Calculated properties

Sc(H2PO4)3 (R3c) was studied in r2SCAN, where its largest phonon frequency in the Brillouin zone equals 3508 cm^-1, its frequency of the highest longitudinal optical (LO) mode at the Γ point equals 3508 cm^-1, its phonon band center equals 820 cm^-1, its Debye temperature from the mean phonon frequency equals 1572 K, its largest phonon DOS gap equals 2009 cm^-1 and its energy of zero-point lattice vibrations equals 152.4 meV/atom.
CaRuO4 (I41/amd) was studied in r2SCAN, where its largest phonon frequency in the Brillouin zone equals 888 cm^-1, its phonon band center equals 331 cm^-1, its Debye temperature from the mean phonon frequency equals 635 K, its largest phonon DOS gap equals 403 cm^-1, its energy of zero-point lattice vibrations equals 61.6 meV/atom and its specific heat at constant volume at 298 K equals 0.574 J/(g K).
C15 Laves phase BaPd2 (Fd-3m) was studied in r2SCAN, where its largest phonon frequency in the Brillouin zone equals 184 cm^-1, its phonon band center equals 101 cm^-1, its Debye temperature from the mean phonon frequency equals 194 K, its largest phonon DOS gap equals 0 cm^-1, its energy of zero-point lattice vibrations equals 18.8 meV/atom and its specific heat at constant volume at 298 K equals 0.209 J/(g K).
AcTiAsO2 (Cmcm) was studied in r2SCAN (remark: may be too low, without LO-TO splitting), where its largest phonon frequency in the Brillouin zone equals 661 cm^-1.
Within r2SCAN, NaMnP (P4/nmm) is found to have a largest phonon frequency in the Brillouin zone of 338 cm^-1, a frequency of the highest longitudinal optical (LO) mode at the Γ point of 338 cm^-1, a phonon band center of 195 cm^-1, a Debye temperature from the mean phonon frequency of 373 K, a largest phonon DOS gap of 33 cm^-1 and an energy of zero-point lattice vibrations of 36.2 meV/atom.
Within r2SCAN, RuN2 (ruthenium dinitride) (Pnnm) is found to have a largest phonon frequency in the Brillouin zone of 1046 cm^-1, a phonon band center of 467 cm^-1, a Debye temperature from the mean phonon frequency of 896 K, a largest phonon DOS gap of 194 cm^-1, an energy of zero-point lattice vibrations of 86.9 meV/atom and a specific heat at constant volume at 298 K of 0.385 J/(g K).
Zn3MnSe4 (I-42m) was studied in r2SCAN, where its largest phonon frequency in the Brillouin zone equals 246 cm^-1, its frequency of the highest longitudinal optical (LO) mode at the Γ point equals 246 cm^-1, its phonon band center equals 152 cm^-1, its Debye temperature from the mean phonon frequency equals 292 K, its largest phonon DOS gap equals 0 cm^-1 and its energy of zero-point lattice vibrations equals 28.3 meV/atom.
Within r2SCAN, MgCu4Sn (F-43m) is found to have a largest phonon frequency in the Brillouin zone of 311 cm^-1, a phonon band center of 157 cm^-1, a Debye temperature from the mean phonon frequency of 301 K, a largest phonon DOS gap of 25 cm^-1, an energy of zero-point lattice vibrations of 29.2 meV/atom and a specific heat at constant volume at 298 K of 0.357 J/(g K).
Within r2SCAN, Sr6CuRu2O12 (C2/m) is found to have a largest phonon frequency in the Brillouin zone of 767 cm^-1, a frequency of the highest longitudinal optical (LO) mode at the Γ point of 763 cm^-1, a phonon band center of 287 cm^-1, a Debye temperature from the mean phonon frequency of 550 K, a largest phonon DOS gap of 20 cm^-1 and an energy of zero-point lattice vibrations of 53.3 meV/atom.
Zr2Pt2GaBi (I-42d) was studied in r2SCAN, where its largest phonon frequency in the Brillouin zone equals 232 cm^-1, its frequency of the highest longitudinal optical (LO) mode at the Γ point equals 232 cm^-1, its phonon band center equals 143 cm^-1, its Debye temperature from the mean phonon frequency equals 275 K, its largest phonon DOS gap equals 0 cm^-1 and its energy of zero-point lattice vibrations equals 26.7 meV/atom.
Within r2SCAN+rVV10, NiS6F2 (C2/m) is found to have a largest phonon frequency in the Brillouin zone of 647 cm^-1, a frequency of the highest longitudinal optical (LO) mode at the Γ point of 647 cm^-1, a phonon band center of 260 cm^-1, a Debye temperature from the mean phonon frequency of 499 K, a largest phonon DOS gap of 79 cm^-1 and an energy of zero-point lattice vibrations of 48.4 meV/atom.
NaNd2OsO6 (P21/c) was studied in r2SCAN, where its largest phonon frequency in the Brillouin zone equals 708 cm^-1, its phonon band center equals 322 cm^-1, its Debye temperature from the mean phonon frequency equals 618 K, its largest phonon DOS gap equals 36 cm^-1, its energy of zero-point lattice vibrations equals 59.9 meV/atom and its specific heat at constant volume at 298 K equals 0.333 J/(g K).
SiSe2 (silicon(IV) selenide) (P21/c) was studied in r2SCAN+rVV10, where its largest phonon frequency in the Brillouin zone equals 508 cm^-1, its phonon band center equals 218 cm^-1, its Debye temperature from the mean phonon frequency equals 418 K, its largest phonon DOS gap equals 100 cm^-1, its energy of zero-point lattice vibrations equals 40.6 meV/atom and its specific heat at constant volume at 298 K equals 0.355 J/(g K).
Mg2CdZnS4 (I-42m) was studied in r2SCAN, where its largest phonon frequency in the Brillouin zone equals 404 cm^-1, its frequency of the highest longitudinal optical (LO) mode at the Γ point equals 404 cm^-1, its phonon band center equals 221 cm^-1, its Debye temperature from the mean phonon frequency equals 424 K, its largest phonon DOS gap equals 17 cm^-1 and its energy of zero-point lattice vibrations equals 41.1 meV/atom.
delafossite silver indium oxide (R-3m) was studied in r2SCAN, where its largest phonon frequency in the Brillouin zone equals 648 cm^-1, its frequency of the highest longitudinal optical (LO) mode at the Γ point equals 641 cm^-1, its phonon band center equals 288 cm^-1, its Debye temperature from the mean phonon frequency equals 552 K, its largest phonon DOS gap equals 49 cm^-1 and its energy of zero-point lattice vibrations equals 53.5 meV/atom.
CaPd2P2 (I4/mmm) was studied in r2SCAN, where its largest phonon frequency in the Brillouin zone equals 457 cm^-1, its phonon band center equals 181 cm^-1, its Debye temperature from the mean phonon frequency equals 348 K, its largest phonon DOS gap equals 133 cm^-1, its energy of zero-point lattice vibrations equals 33.8 meV/atom and its specific heat at constant volume at 298 K equals 0.366 J/(g K). In experiments on it, the Debye temperature is 278 K (single crystal, calorimetric, relaxation calorimetry).